| Compound | Space group | Case | Theory | Result | expt. |
|---|---|---|---|---|---|
| tetragonal UAsS | P4/nmm, No. 129 | - | MACE-MPA-0 (machine-learned potential) | cell volume per atom 20.0 A^3/atom | volume = 20.41 Å³/atom (diffraction) |
| monoclinic Cd6S2Se3Te | Pm, No. 6 | -1.6% axial strain in the [001] direction | r²SCAN | longest Te–X distance (X = first-shell neighbor) 2.792 Å; strain averaged over the two transverse directions 0.503 % | - |
| trigonal K2RuF6 | P-3m1, No. 164 | - | PBEsol | cell volume per atom 14.6 A^3/atom | - |
| tetragonal Cs2ScBr5 | P4/mmm, No. 123 | - | PBEsol | lowest zone-centre optic mode frequency (negative when imaginary) 36.98 cm-1; mean electronic dielectric constant ε∞ 3.155; static refractive index n(0) averaged over directions 1.776; birefringence Δn (ne − no) 0.079 | - |
| PbIn2Te4 | I422 | - | r²SCAN | hole effective mass mh* harmonically averaged over directions 0.555 m_0 | - |
| HfTeSe4 | C2/m | - | r2SCAN+D3(BJ) | lattice parameter a 13.98 Å; lattice constant b 3.827 Å; lattice parameter c 6.784 Å; ρ_calc 6.474 g/cm3; average nearest-neighbor distance 2.696 Å; interaxial angle β in the conventional cell 118.5 ° | - |
| A15 V3Co | - | - | LDA | theoretical band gap 0.00 eV | - |
| monoclinic C18H16S2 | P2_1/c, No. 14 | - | PBEsol+D3 | theoretical band gap 2.63 eV | - |
| TaNbN2 | Imm2 | -1% biaxial strain in the (001) plane | PBEsol | cell volume per atom 10.5 A^3/atom | - |
| rhombohedral Li2PbF6 | R3, No. 146 | - | HSE06 | cell volume per atom 12.7 A^3/atom | - |
| K2CuAuBr6 | I4/mmm | on the lattice of K2CuAuCl6 | PBEsol | density of states within about 0.2 eV of the Fermi energy 0.186 states/eV per atom | - |
| monoclinic ordered Rb0.5Li1.5S | C2/m, No. 12 | - | SCAN | theoretical band gap 3.73 eV | - |
| B2 TiRu | Pm-3m, No. 221 | -0.5% axial strain in the [111] direction | r²SCAN | cell volume per atom 14.4 A^3/atom | unstrained TiRu (Pm-3m): volume = 14.47 Å³/atom (diffraction) |
| Zn5CdSnO8 | Immm | - | WC | theoretical Eg (direct) 0.362 eV | - |
| tetragonal ScTiRu6B | P4_2/mmc, No. 131 | - | SevenNet-0 (machine-learned potential) | isotropic aggregate VS 1.802 km/s; Debye temperature from elastic constants 251.2 K | - |
| trigonal Pt2PdSe6 | P-31m, No. 162 | P-31m-ordered, unlike-pair fraction 33% | OFR2 | theoretical band gap 0.00 eV | - |